{"formula": "Zr3Co3Ge2Si", "sg": "P-6", "xc": "SevenNet-l3i5 (machine-learned potential)", "formation energy [eV per atom]": -0.72}
{"formula": "SbO2", "sg": "P42/mnm", "xc": "PW91", "volume [Å³ per atom]": 14.6, "expt.": "SbO2 (Pna21): volume 12.83 Å³/atom (diffraction)"}
{"formula": "W2MoO9", "sg": "Cmmm", "case": "+2.4% biaxial strain in the (001) plane", "xc": "DFT (PBE)", "volume [Å³ per atom]": 15.9}
{"formula": "Pb2FeNbO6", "sg": "P4/mmm", "case": "+2.4% biaxial strain in the (001) plane, other dimensions held", "xc": "DFT (PBE)", "remark": "not the ground state", "magnetic moment [μB per atom]": 0.43}
{"formula": "β-LiPb", "sg": "Pm-3m", "xc": "PET-OMAD-S (machine-learned potential)", "bulk modulus [GPa]": 34}
{"formula": "WC-type NbN", "sg": "P-6m2", "case": "-1.6% biaxial strain in the (0001) plane", "xc": "MACE-MPA-0 (machine-learned potential)", "lowest optical phonon at the zone centre (negative if imaginary) [cm⁻¹]": 533.9}
{"formula": "KNbSe3", "sg": "R3m", "xc": "r2SCAN meta-GGA", "volume [Å³ per atom]": 27.7}
{"formula": "PbHgTe2", "sg": "P3m1", "xc": "r2SCAN meta-GGA", "remark": "doubtful: it includes the strain energy of another functional's geometry", "formation energy [eV per atom]": -0.18}
{"formula": "InGa2BN4", "sg": "P3m1", "xc": "PET-OMat-S (machine-learned potential)", "formation energy [eV per atom]": -0.16}
{"formula": "B2 YCu", "xc": "DFT (PBEsol)", "volume [Å³ per atom]": 19.7}
{"formula": "zinc-blende ZnS", "xc": "DFT-LDA", "volume [Å³ per atom]": 18.6, "expt.": "volume 20.51 Å³/atom (diffraction)"}
{"formula": "ordered In0.5Al0.5N", "sg": "P3m1", "xc": "DFT (PBEsol)", "formation energy [eV per atom]": -0.62}
{"formula": "Zn2GeSe3", "sg": "P3m1", "case": "on the lattice of Zn2GeS3", "xc": "rSCAN", "calculated smallest direct gap [eV]": 1.288}
{"formula": "HfZrNb2O8", "sg": "Pmm2", "xc": "PET-OMat-S (machine-learned potential)", "remark": "without LO-TO splitting", "highest zone-center phonon [cm⁻¹]": 648}
{"formula": "gray As", "sg": "R-3m", "case": "at 2 GPa, started as C2/m", "xc": "PBE+D3(BJ)", "volume [Å³ per atom]": 20.3, "expt.": "As (R-3m) at ambient pressure: volume 21.53 Å³/atom (diffraction)"}
{"formula": "ReSTe", "sg": "P-6m2", "xc": "DFT-LDA", "density of states within about 0.2 eV of the Fermi level [states/eV per atom]": 0.864, "largest spin moment on one atom [μB]": 0.000}